Compound & Symmetry & Case & Functional & Result & observed \\
\hline
TiSi$_{2}$C$_{3}$ & P3m1 & at 5 GPa & GGA-PBEsol & volume per atom 10.4 Å^3/atom & - \\
Hf2TiN3 & P-3m1 & - & PET-MAD-S 1.6 (machine-learned potential) & volume per atom 11.0 Å^3/atom & - \\
Cu-Al compound CuAl & R$\bar{3}$m & - & AM05 & volume per atom 13.3 Å^3/atom & CuAl (C2/m): volume 14.03 Å³/atom (diffraction) \\
TiNbRu4Al2 & R-3m & +1% biaxial strain in the (0001) plane & GGA-PBEsol & N(E) within ~0.2 eV of E$_{F}$ 0.563 states/eV per atom & - \\